Simulation summary

Hg4Cd2Se3S3 in P1, no. 1 by PET-OMAD-S (machine-learned potential) (remark: without LO-TO splitting) => ω_max(Γ) 274 cm⁻¹
MgAgCaSi2 in I-4m2, no. 119 by HISS => computed E_g 0.00 eV
TiSi in Fm-3m, no. 225 by HSE => computed E_g 0.00 eV [expt.: TiSi (Pnma): band gap 0 eV (metallic, no gap)]
Si in Ia-3, no. 206, under biaxial strain of -2% in the (001) plane by r²SCAN => strain energy 10.54 meV/atom, average in-plane normal stress (+ tensile, − compressive) -4.506 GPa
Al6PAs5 in C222 by PBEsol+D3 => electron band mass 0.30 mₑ
Ba2Cu2CoO2S2 in I4/mmm, at 6 GPa by GGA-PBEsol => near-Fermi-level density of states (DOS, window half-width ≈ 0.2 eV) 0.334 states/eV per atom, spin polarisation of the electronic states near the Fermi level -55.42 %, maximum local spin moment 1.598 μB [expt.: Ba2Cu2CoO2S2 (I4/mmm) at ambient pressure: ordered moment 4.45 μB (for Co, powder neutron diffraction)]
PdFe7 in R-3m, no. 166 by EAM (force field) => mean atomic volume 12.0 Å3/atom
WO2Cl2 in Pmc21, -1% biaxial strain in the (100) plane by r2SCAN+rVV10 (remark: without LO-TO splitting) => ω_max(Γ) 1019 cm⁻¹
Al3InP2As2 in P3m1, no. 156 by GGA-PBEsol => computed E_g 1.44 eV
ScInN2 in R3m, +0.75% uniaxial strain along [0001] by r2SCANh => computed direct band gap 2.258 eV
FeGe2 in I4/mcm, +2.4% biaxial strain in the (110) plane, other dimensions held by SevenNet-0 (machine-learned potential) => strain energy 9.734 meV/atom, average in-plane normal stress (+ tensile, − compressive) 3.978 GPa
LuSc3In4 in I4/mmm by SevenNet-l3i5 (machine-learned potential) => mean atomic volume 23.2 Å3/atom
Nb2W3Ta in Cmm2, no. 35 by DFT-LDA => computed E_g 0.00 eV
AuCuLa2 in R-3m, no. 166, using the La2PtAu cell parameters by OFR2 => near-Fermi-level density of states (DOS, window half-width ≈ 0.2 eV) 1.715 states/eV per atom, avg. Fermi velocity v_F 1.998 10⁵ m/s
K6B2As3P in P1, no. 1 by GGA-PBEsol => K_0 19 GPa
Al2InN3 in P-3m1, no. 164 by WC => computed direct band gap 2.842 eV
SrSi2 in Pnma, no. 62 by r²SCAN => hole effective mass (harmonic mean over directions) 0.352 mₑ, maximum phonon frequency at Γ (simulation cell) 508.2 cm⁻¹ [expt.: SrSi2 (P4132): hole mass 0.171 m_e (single crystal, Shubnikov-de Haas)]
NiGeO3 in R3c, no. 161 by r2SCAN50 (remark: not the ground state) => net magnetic moment μ 0.40 μB/atom
FeO in Cmcm by r²SCAN (remark: doubtful: the cell's symmetry or starting geometry may have kept it from a lower structure) => mean atomic volume 11.2 Å3/atom [expt.: FeO (R-3m): volume 10.05 Å³/atom (10 K, diffraction)]
Re3Si4 in I4/mmm, at 16 GPa by GGA-PBEsol => computed E_g 0.00 eV
Au in R-3m, no. 166 by r²SCAN (remark: doubtful) => ΔE vs. FCC -0.17 meV/atom
Be6Te5O in P31m by DFT-LDA => ΔE_f -0.63 eV atom⁻¹
RbMgSbBr6 in P312 by r2SCAN+D3(BJ)-ATM => computed direct band gap 3.313 eV
AlAgSe2 in P-4m2, no. 115, under biaxial strain of +1.5% in the (001) plane by r²SCAN => mean atomic volume 24.8 Å3/atom [expt.: unstrained AlAgSe2 (I-42d): volume 23.83 Å³/atom (diffraction)]
CaSrBa2Se4 in P2/m, no. 10 by PET-MAD-S 1.6+D3(BJ) (machine-learned potential) => K_0 45 GPa
PtPbO4 in P2/m, no. 10 by GGA-PBEsol => Debye temperature derived from elastic moduli 345.6 K
ZrScGe in P4/nmm, no. 129 by BEEF-vdW => computed E_g 0.00 eV
Fe3VZr2 in R-3m, no. 166 by r²SCAN (remark: doubtful) => lowest ω_opt(Γ) (< 0 if imaginary) 154.0 cm⁻¹
ZnBa2 in C2/m, no. 12 by GGA-PBEsol => computed E_g 0.00 eV
Lu2RuNi3 in R-3m by r²SCAN => mean atomic volume 15.0 Å3/atom
Zn2BeMgS4 in R3m, no. 160 by GGA-PBEsol => computed direct band gap 2.649 eV
TiNb5 in Cmmm, at 7.5 GPa by GGA-PBEsol => mean atomic volume 16.6 Å3/atom